First-principles data

Calculations on tetragonal AuCl (space group No. 141) (+3% biaxial strain in (001), no Poisson relaxation) with optB88-vdW yield a calculated Eg (direct) of 1.882 eV.
With LDA, we obtain for trigonal K2AgIrCl6 (space group No. 164) (uniaxial strain ∥ [1-100]: +1%, transverse dimensions constant) a calculated Eg (direct) of 1.677 eV.
With HSE06+D3(BJ), we obtain for triclinic C4F12P2 (space group No. 2) (pressure: 1.5 GPa) a calculated Eg (direct) of 5.237 eV.
Calculations on tetragonal AgCuTlInTe4 (space group No. 82) with HSE06 yield a calculated Eg (direct) of 0.221 eV.
Calculations on trigonal Zn3Cd3SeTe5 (space group No. 156) with HSE12 yield a calculated Eg (direct) of 1.439 eV.
Calculations on Ga7AlS8 (space group P3m1) with GW (G0W0@HSE06) yield a calculated Eg (direct) of 3.438 eV.
With r²SCAN+rVV10, we obtain for tetragonal ordered K2Te0.5Se0.5 (space group No. 123) a calculated Eg (direct) of 2.416 eV.
With r²SCAN+D3(BJ), we obtain for cubic ordered Mg0.25Zn0.75O (space group No. 215) (under uniaxial strain of -4.5% in the [001] direction) a calculated Eg (direct) of 1.745 eV. As measured, Mg0.25Zn0.75O (alloy, P63mc) has a band gap of 3.83 eV (film, optical absorption).
Calculations on MgCd2HgSe4 (space group Amm2) with HSE03 yield a calculated Eg (direct) of 1.101 eV.
With GLLB-SC, we obtain for tetragonal Ba2OTe (space group No. 129) a calculated Eg (direct) of 3.821 eV. Measurements on it find a band gap of 2.93 eV (single crystal, optical absorption edge).
With LDA, we obtain for rhombohedral SrAlGaB2O7 (space group No. 146) (-1.5% biaxial strain parallel to (0001)) a calculated Eg (direct) of 4.265 eV.
With WC, we obtain for CuInSnTe3Se (space group P1) a calculated Eg (direct) of 0.190 eV.
With mBEEF, we obtain for monoclinic ZrTi2SnS8 (space group No. 10) (+1.5% biaxial strain in (001), no Poisson relaxation) a calculated Eg (direct) of 0.775 eV.
With optB88-vdW, we obtain for tetragonal Lu2SiO5 (space group No. 141) a calculated Eg (direct) of 3.222 eV. As measured, Lu2SiO5 (C2/c) has an optical gap of 6.6 eV (8 K).
With DD-r²SCANH, we obtain for monoclinic SrAl4O7 (space group No. 15) (under uniaxial strain of +1% in the [010] direction) a calculated Eg (direct) of 7.673 eV. Experimentally, SrAl4O7 (C2/c) has an optical gap of 5.11 eV (powder, doped with 15% Dy3+, combustion synthesis, UV absorption).
Calculations on rhombohedral K4CdN2 (space group No. 166) with r²SCAN yield a calculated Eg (direct) of 0.765 eV.
Calculations on rhombohedral KNbO3 with HSEsol yield a calculated Eg (direct) of 4.572 eV.
Calculations on tetragonal ordered In0.4Al0.6As (space group No. 119) (pressure: 1 GPa) with r²SCANh yield a calculated Eg (direct) of 2.006 eV.
With HSE06, we obtain for RbZnSb (space group P-6m2) (on the lattice of RbZnAs) a calculated Eg (direct) of 1.328 eV.
With LC-ωPBE, we obtain for HP3-SiS2 a calculated Eg (direct) of 9.265 eV.
With HISS+SOC, we obtain for Au2HgSiS4 (space group I-42m) a calculated Eg (direct) of 1.130 eV and a hole eff. mass (directional harmonic avg.) of 0.381 m₀.
Calculations on rhombohedral Cs2MgC2O6 (space group No. 166) with TASK yield a calculated Eg (direct) of 5.895 eV.
Calculations on rhombohedral LuCoH6 (space group No. 166) (+0.75% biaxial strain parallel to (0001)) with MS2 yield a calculated Eg (direct) of 2.869 eV.
With WC, we obtain for rhombohedral CaZrN2 (space group No. 166) (pressure: 4 GPa) a calculated Eg (direct) of 0.926 eV.
Calculations on trigonal LuCuSSe (space group No. 156) with HSE03 yield a calculated Eg (direct) of 2.573 eV.
Calculations on scheelite-type HfSiO4 (+2.4% biaxial strain parallel to (110)) with HSE06 yield a calculated Eg (direct) of 6.734 eV.
Calculations on cubic Ba2AlTaO6 (space group No. 225) (pressure: 4 GPa) with HSE06 yield a calculated Eg (direct) of 5.209 eV.
With HSE06, we obtain for rhombohedral InGa3Al3P7 (space group No. 160) a calculated Eg (direct) of 2.083 eV.
Calculations on rhombohedral CaLa2SnO6 (space group No. 146) with HISS+SOC yield a calculated Eg (direct) of 6.710 eV.
Calculations on cubic BeO2 (space group No. 205) (+2% biaxial strain parallel to (001)) with r²SCAN yield a calculated Eg (direct) of 4.992 eV.
With LDA+U, we obtain for tetragonal CsK4CuO2Se (space group No. 123) (under uniaxial strain of -0.75% in the [001] direction) a calculated Eg (direct) of 1.496 eV.
With PBEsol, we obtain for zircon-type LuPO4 (pressure: 16 GPa) a calculated Eg (direct) of 6.645 eV. In the lab, LuPO4 (I41/amd) at ambient pressure shows a band gap of 8.3 eV.